Computed values

Calculations on Nb2TaCN2 [C2, No. 5] with PET-OMat-S (machine-learned potential) (remark: without LO-TO splitting) yield a highest optical phonon frequency at Γ of 621 cm-1.

Calculations on SnSSe [Cm] (+2% biaxial strain in the (001) plane) with PBE+D3(BJ) yield a V/N of 24.7 Å³/atom.

Calculations on Hg4TeSeS2 [Cm, No. 8] with DFT-r2SCAN (remark: doubtful) yield an E_form of -0.18 eV per atom.

With vdW-DF-cx, we obtain for PbMgBr2I2 [Pmm2] (remark: doubtful) a reciprocal of the direction-averaged inverse hole effective mass of 1.445 mₑ.

With DFT-PBE, we obtain for tricopper silicide [Fm-3m, No. 225] an E_form of 0.00 eV per atom. Experimentally, Cu3Si (phase not stated) has a formation enthalpy of -13.6 kJ/mol.

Calculations on TaSF2 [P4/mmm, No. 123] ((001) plane strained biaxially by +2%, remaining dimensions unchanged) with PET-MAD-S 1.6 (machine-learned potential) yield an energy relative to the unstrained structure of 12.50 meV/atom and a ⟨σ_∥⟩ (tension positive) of 4.958 GPa.

Calculations on a sheet of HfZrSn2Te8 (+1.5% biaxial strain in its plane) with rSCAN yield an average DOS within approximately ±0.2 eV of the Fermi level of 0.221 states/eV per atom.

Calculations on Sn2Na [I4/mmm, No. 139] with PW91 yield a V/N of 28.6 Å³/atom. In experiments on Sn2Na (C2/m), the volume is 28.91 Å³/atom (150 K, diffraction).

Calculations on wurtzite InAs [P63mc] with AM05 yield a lowest optical-branch frequency at the BZ center (negative for an imaginary mode) of 40.68 cm-1.

Calculations on GeSi3O8 [P2/m, No. 10] with DFT (LDA) yield a conduction-band effective mass of 0.46 mₑ.

With PET-OMat-S (machine-learned potential), we obtain for Cu2Ni2Rh [I4/mmm, No. 139] an E_form of 0.09 eV per atom.

Calculations on GdPtHgMg [F-43m] (on the lattice of GdPtHgCd) with DFT-PBEsol yield an average DOS within approximately ±0.2 eV of the Fermi level of 0.630 states/eV per atom, an avg. Fermi velocity v_F of 6.511 10⁵ m/s, a spin polarisation of the electronic states near the Fermi level of -6.42 % and a largest on-site spin moment of 6.982 μB.

With DFT-PBE, we obtain for Ti2ZrBa3O9 [Cmmm, No. 65] a V/N of 13.8 Å³/atom.

Calculations on MgZnSn2O6 [R3] (at 2 GPa) with DFT-PBEsol yield a lowest optical-branch frequency at the BZ center (negative for an imaginary mode) of 131.0 cm-1, an average ε_∞ of 4.278, a n_avg (long-wavelength limit, mean over directions) of 2.068 and a n_e − n_o of -0.079.

Calculations on NbTaHfC3 [P3m1, No. 156] with MACE-MPA-0 (machine-learned potential) yield a V/N of 11.6 Å³/atom.

Calculations on YCu2Er [Fm-3m] (on the lattice of YCu2In) with DFT-r2SCAN yield an elastic-constant Debye temperature T_D of 294.7 K.

Calculations on NiPdTi2Si4 [Pm, No. 6] with DFT-PBEsol (remark: doubtful) yield an average DOS within approximately ±0.2 eV of the Fermi level of 0.333 states/eV per atom.

Calculations on NiIrMn6N2 [P4/mmm, No. 123] with DFT (LDA) yield an E_form of -0.35 eV per atom.

Calculations on a sheet of arsenic selenide with DFT-PBE yield an ionisation energy of 5.19 eV.

Calculations on D022 VAl3 [I4/mmm] with PET-MAD-S 1.6 (machine-learned potential) yield a lowest optical-branch frequency at the BZ center (negative for an imaginary mode) of 252.0 cm-1.

Calculations on Al4In3As3Sb4 [R3m, No. 160] with PBE0 yield a computed band gap of 0.68 eV.

With DFT-PBE, we obtain for In2Ag9Au [Cmmm, No. 65] (-1.2% isotropic strain within the (001) plane) (remark: doubtful) an energy relative to the unstrained structure of 1.598 meV/atom.

Calculations on rock-salt magnesium telluride with DFT-PBE yield an energy difference ΔE with respect to the wurtzite phase of 65.61 meV/atom.

With PBEsol+D3, we obtain for Tl2Al2SSe3 [P3m1] (-1.6% uniaxial strain along [1-100]) a computed band gap of 0.61 eV.